Computed values

Compound & Symmetry & System & Method & Result & lab value \\
\hline
ordered ZnS0.5Se0.5 & P3m1 & ε_biax = +1.6% in the (0001) plane, all other strains zero & SevenNet-0 (machine-learned potential) & min. optical phonon freq. at Γ (imag. as negative) 68.22 cm-1 & - \\
HfTa3Al2C2 & P3m1 & lattice fixed to that of HfZr3Al2C2 & GGA-PBEsol & basal-plane resistivity due to electron-phonon scattering at room temperature 34.83 μΩ·cm; c-axis resistivity due to electron-phonon scattering at room temperature 62.71 μΩ·cm; λep 0.440; electronic mean free path ℓ at room temperature 4.811 nm & - \\
rock-salt TiC & Fm-3m & - & WC & density of states within about 0.4 eV of the Fermi energy 0.159 states/eV per atom & - \\
L21 NbRu2Al & - & - & PET-OMAD-S (machine-learned potential) & vL (polycrystal) 6.532 km s⁻¹; transverse acoustic velocity vT in polycrystalline form 3.674 km s⁻¹; Debye temperature ΘD from the average sound velocity 500.9 K & - \\
PbTe & Fm-3m & on the lattice of CaTe & GW (G₀W₀@PBE) & theoretical Eg 0.7 eV & unstrained PbTe (rock salt, Fm-3m): band gap 0.19 eV (4 K, earlier experiment) \\
SrI2 & Fm-3m & - & PET-OMAD-S (machine-learned potential) & vL (polycrystal) 2.686 km s⁻¹; transverse acoustic velocity vT in polycrystalline form 1.324 km s⁻¹; Debye temperature ΘD from the average sound velocity 128.2 K & - \\
InGaN2 & R-3m & - & HSE06@PBE & theoretical Eg 1.5 eV & In0.5Ga0.5N (alloy, wurtzite, P63mc): band gap 1.75 eV (film, 295 K, optical absorption) \\
zinc-blende AlAs & F-43m & under 0.5 GPa pressure & rVV10 & conduction-band effective mass 0.32 m0 & AlAs (F-43m) at ambient pressure: electron mass 0.71 m_e (density-of-states, X minimum) \\
ordered Ga0.5Al0.5N & P4/mmm & [001] axis strained uniaxially by -2% & PET-OMat-S (machine-learned potential) & V/N 9 Å³/atom & - \\
α-GaN & - & under 6 GPa pressure & GGA-PBEsol & theoretical smallest direct gap 2.088 eV & GaN (P63mc) at ambient pressure: band gap 3.3 eV (298 K) \\
ordered CdS0.5Se0.5 & P-6m2 & - & GGA-PBE & V/N 22 Å³/atom & - \\
AlCu & P3m1 & - & GGA-PBE & density of states within about 0.2 eV of the Fermi energy 0.293 states/eV per atom; Fermi velocity averaged over the Fermi surface 7.702 10⁵ m/s; intraband plasma frequency ωp (isotropic average) 6.939 eV; basal-plane Drude plasma energy ħω_p 6.873 eV; ωp ∥ c 7.068 eV; mean ρ0 × λ over crystal directions 10.09 10⁻¹⁶ Ω m² & - \\